Calculated properties

Task: estimate the vdW-DF result for 3R-CuLaO₂ (biaxially strained by -3% in the (11-20) plane).
Answer: cell volume per atom 19 Å3/atom
Experiment gives unstrained CuLaO2 (R-3m) a volume of 18.10 Å³/atom (diffraction).

Q: What does N12 give for In₅O₈Sr in F-43m, no. 216?
A: The cell volume per atom is 15 Å3/atom.

Q: What does GGA-PBEsol give for ordered Sn₁.₇₅Si₀.₂₅C in P3m1, no. 156?
A: The cell volume per atom is 21 Å3/atom.

Q: What does r2SCAN meta-GGA give for IrF4 in Fdd2 (-1% biaxial strain in the (100) plane)?
A: The cell volume per atom is 13 Å3/atom.